[DFT-HSE06] ordered Mg0.75Cd0.25O (Pmmm), under uniaxial strain of +1.5% in the [100] direction, other dimensions fixed: calculated minimum direct energy gap = 4.342 eV, E(ε) − E(0) = 2.124 meV/atom, longitudinal stress in uniaxial tension (+) or compression (−) = 4.306 GPa
[HSEsol+SOC] Y2HfO5 (yttrium hafnium oxide) (Cmcm): calculated minimum direct energy gap = 5.786 eV
[DFT-r2SCAN] AsFrNa2S4 (I-42m), biaxially strained by +1.5% in the (100) plane: calculated minimum direct energy gap = 2.516 eV
[DFT-r2SCAN] Na2TiTeO6 (R3), -0.8% biaxial strain in the (0001) plane: calculated minimum direct energy gap = 3.380 eV
[DD-r2SCANH] BrF2K3 (Immm), [100] axis strained uniaxially by +3%: calculated minimum direct energy gap = 8.428 eV
[LAK] ordered Mg0.5Zn0.5O (R3m), external pressure of 2.5 GPa: calculated minimum direct energy gap = 2.424 eV; vs measured: Mg0.5Zn0.5O (alloy, P63mc): band gap = 4.5 eV (film)
[r2SCANh] AlBP2 (R3m), [0001] axis strained uniaxially by +1%: calculated minimum direct energy gap = 2.476 eV, E(ε) − E(0) = 1.349 meV/atom, longitudinal stress in uniaxial tension (+) or compression (−) = 2.741 GPa
[evGW@r2SCAN] ordered Ge0.25Si0.75 (Cmcm): calculated minimum direct energy gap = 1.264 eV
[DFT-r2SCAN] IrPSe (P2_13): calculated minimum direct energy gap = 2.241 eV
[TASK] indium sulfide (In2S3) (R-3): calculated minimum direct energy gap = 1.784 eV; vs measured: In2S3 (β, I41/amd): smallest direct gap = 2.03 eV (300 K, optical)
[DSH] AgCNS (R3m), [1-100] axis strained uniaxially by +0.5%: calculated minimum direct energy gap = 5.285 eV
[DSH] BrClCuLi4N (Imm2), biaxially strained by -1% in the (010) plane: calculated minimum direct energy gap = 3.772 eV
[AM05] β-silicon carbide: calculated minimum direct energy gap = 4.448 eV; vs measured: smallest direct gap = 6.0 eV (3C, 298 K)
[r2SCANh] Cd2NaSScSe3 (Cm): calculated minimum direct energy gap = 3.072 eV
[r2SCAN50] MgZn2As2 (magnesium zinc arsenide) (P-3m1): calculated minimum direct energy gap = 3.813 eV
[TASK] Cd4ZnS5 (I-4m2): calculated minimum direct energy gap = 2.734 eV